First-principles data

| formula | space group | system | theory | result | experimental value |
|---|---|---|---|---|---|
| Cs2ZnSi | Cmcm | - | LDA | calculated smallest direct gap 0.589 eV | - |
| C18H10Se4 | P-1 | on the lattice of C18H10Te4 | HSE06+D3(BJ) | calculated smallest direct gap 0.949 eV | - |
| Na₅H₄F | R-3m, rhombohedral | (0001) biaxial strain, ε = +0.5% | DD-r²SCANH | calculated smallest direct gap 7.108 eV | - |
| C₇H₉N | Fdd2, orthorhombic | - | rVV10 | calculated smallest direct gap 3.950 eV | - |
| SbAlI₆ | C2/m, monoclinic | - | AK13 | calculated smallest direct gap 2.696 eV | - |
| C₁₀H₇N₃ | P-1, triclinic | (010) biaxial strain, ε = +2.4% | HSE12s | calculated smallest direct gap 3.166 eV | - |
| Föppl-structure lithium peroxide | - | (10-10) biaxial strain, ε = -4.5% | HSE06 | calculated smallest direct gap 4.944 eV; energy relative to the unstrained cell 21.87 meV/atom; mean in-plane stress, positive in tension -10.12 GPa | unstrained LiO (P63/mmc): optical gap = 3.0 eV (powder, 295 K, UV/Vis diffuse reflectance) |
| Zn6SSeTe4 | Cm | - | HSE06 | calculated smallest direct gap 2.047 eV | - |
| ordered W₀.₂₅Mo₀.₇₅S₁.₇₅Se₀.₂₅ | P3m1, trigonal | - | HSE06+D3(BJ) | calculated smallest direct gap 1.684 eV | - |
| ZnTl₂F₄ | I4/mmm, tetragonal | - | HSEsol | calculated smallest direct gap 4.784 eV; median energy of the optical transitions 8.692 eV | - |
| Be₄RbAs₃ | P4/mmm, tetragonal | - | HSE06 | calculated smallest direct gap 1.463 eV; hole mass (harmonic mean over directions) 0.272 m_e | - |
| InRb₂H₅ | P4/mmm, tetragonal | at the lattice parameters of K₂InH₅ | PBEsol | calculated smallest direct gap 1.541 eV | - |